Computed values

Compound & Space group & Case & Functional & Volume per atom [Å^3/atom] & expt. \\
\hline
Ag2SeO3 & P-3 & - & r2SCAN+rVV10 & 14.4 & Ag2SeO3 (P21/c): volume 14.53 Å³/atom (diffraction) \\
Y7B10 & Immm & no spin & r²SCAN & 15.1 & - \\
Sc2SbTe5 & P3m1, #156 & - & r2SCAN+rVV10 & 31.0 & - \\
PtV2Te3 & P3m1 & - & r2SCAN+rVV10 & 23.6 & - \\
K24Al2Si2Sb6P6Te & P-3 & - & r²SCAN & 36.3 & - \\
LaZnO2 & P4mm, #99 & - & r²SCAN & 14.6 & - \\
TiMoMn2Si2 & Pmc21, #26 & - & r²SCAN & 13.4 & - \\
Sn2F & I41/amd, #141 & no spin & r2SCAN+rVV10 & 26.2 & - \\
Pd2S & I-42d, #122 & - & r2SCAN+rVV10 & 16.4 & - \\
FeScSb2O6 & P1, #1 & - & r2SCAN+U+rVV10 & 14.2 & - \\
GaSe & C2, #5 & - & vdW-DF-cx & 24.5 & GaSe (P63/mmc): volume 24.13 Å³/atom (diffraction) \\
MgZnS2 & P41212 & - & r2SCANh & 22.0 & - \\
Cu2TaAl & Fm-3m & - & r²SCAN & 13.9 & - \\
Na2Zr2As2O & I4/mmm, #139 & - & r²SCAN & 20.7 & - \\
FeGaAlRhO6 & R3, #146 & - & r2SCAN+U & 9.8 & - \\
Rb2SrBeH6 & P21, #4 & - & r²SCAN & 16.1 & - \\
Sc2Si5Sb3 & C2/m, #12 & - & r2SCAN+rVV10 & 23.6 & - \\
Co3Ir & P63/mmc & - & r²SCAN & 11.8 & - \\
TlGaSn7 & P-43m & - & r2SCAN+rVV10 & 32.6 & - \\
SrF2 & P63mc, #186 & - & r²SCAN & 15.8 & SrF2 (Fm-3m): volume 15.54 Å³/atom (diffraction) \\
YPt4In & C2/m, #12 & - & r²SCAN & 18.8 & - \\
YSc2O4 & Pm, #6 & - & r²SCAN & 11.6 & - \\
Fe3NiPd4Al8 & Pm-3m, #221 & - & r2SCAN+rVV10 & 13.0 & - \\
Hf2GeO2 & R-3m, #166 & - & r²SCAN & 14.6 & - \\
TiNb4Te8 & P63/mmc & - & PBEsol & 24.5 & - \\
La10ThCoNiSb11 & P1, #1 & - & r²SCAN & 32.5 & - \\
MgNiZrO4 & P2/c, #13 & - & r2SCAN+U & 10.8 & - \\
CoZrRuO6 & P21/c, #14 & - & r2SCAN+U & 10.5 & - \\
SrYSnSb3 & Pm & - & r²SCAN & 32.6 & - \\
LaIrCl & R-3m, #166 & - & r2SCAN+rVV10 & 26.0 & - \\
LiNO3 & P6322 & - & r²SCAN & 10.1 & - \\
Ta2VFe2CoSb3 & P3m1, #156 & - & r²SCAN & 17.0 & - \\